Computed values

r2SCAN predicts that a (11-20)-oriented In3Ga2As5 surface in No. 8 (6.3 Å thick film) has a surface formation energy of 0.62 J m-2.
Experiment gives GeSe (Pnma) an electron affinity of 4.27 eV (ionisation energy less the band gap). LDA predicts that a two-dimensional (2D) nanosheet of orthorhombic germanium selenide (thickness of 4 layers) has a conduction band minimum below the vacuum level of 4.06 eV.
r2SCAN gives a neutral Zr vacancy in rock-salt ZrN in Fm-3m (32-atom cell, N-rich) (remark: doubtful) an energy of formation of -1.09 eV.
PET-OMAD-S (machine-learned potential) predicts that MgZn3O4 in No. 166 has a volume per atom of 9.6 Å3/atom.
LDA predicts that a (0 0 1)-oriented pyrite iron disulfide surface in No. 205 (5.3 Å thick film) (remark: doubtful) has a conduction band minimum below the vacuum level of 4.74 eV.
PBE predicts that a (1 1 0) slab of Mn (manganese) in No. 225 (8.7 Å thick film) (remark: doubtful) has a surface formation energy of 2.97 J m-2.
PBEsol gives a (10-10) slab of WN (tungsten mononitride) in No. 186 (5.0 Å thick film) a mean NN distance of 1.907 Å, a separation of the film's two opposite outermost atomic planes of 3.451 Å and a shortest interatomic distance d_min of 1.907 Å.
r2SCAN predicts that a (0 1 0) slab of TiSi (titanium monosilicide) in No. 65 (6.2 Å thick film) (remark: doubtful: it includes the strain energy of another functional's geometry) has a surface formation energy of 1.12 J m-2.